Computed values

[r2SCAN+rVV10] Ca2BeP2 [Ibam]: cell volume per atom = 19.9 Å³/atom
[r²SCAN] zinc-blende HgSe [F-43m]: cell volume per atom = 29.6 Å³/atom [experimental value: volume = 28.07 Å³/atom (diffraction)]
[r²SCAN] Sr2YAgSe4 [C2/m]: cell volume per atom = 27.4 Å³/atom
[r2SCAN+rVV10] Cu3In3SiSe8 [P-4]: cell volume per atom = 24.3 Å³/atom
[r²SCAN] Na2AuBi [F-43m]: cell volume per atom = 22.8 Å³/atom
[r²SCAN] Tl2Ba2CaNi2O8 [I4/mmm]: cell volume per atom = 14.5 Å³/atom
[r²SCAN] CoScN2 [R-3m]: cell volume per atom = 9.2 Å³/atom
[r²SCAN] Gd2OsO7 [P-1]: cell volume per atom = 14.4 Å³/atom
[r2SCAN+rVV10] orthorhombic GdAlO3: cell volume per atom = 10.3 Å³/atom [experimental value: volume = 10.38 Å³/atom (295 K, diffraction)]
[r²SCAN] Hf3PdAu2Al3 [R3m], no spin: cell volume per atom = 19.0 Å³/atom
[r2SCAN+rVV10] K2BeZnP2 [P-6m2]: cell volume per atom = 22.4 Å³/atom
[r2SCAN+U+rVV10] CrCl2 [I4/mcm]: cell volume per atom = 23.5 Å³/atom [experimental value: CrCl2 (Pnnm): volume = 23.00 Å³/atom (diffraction)]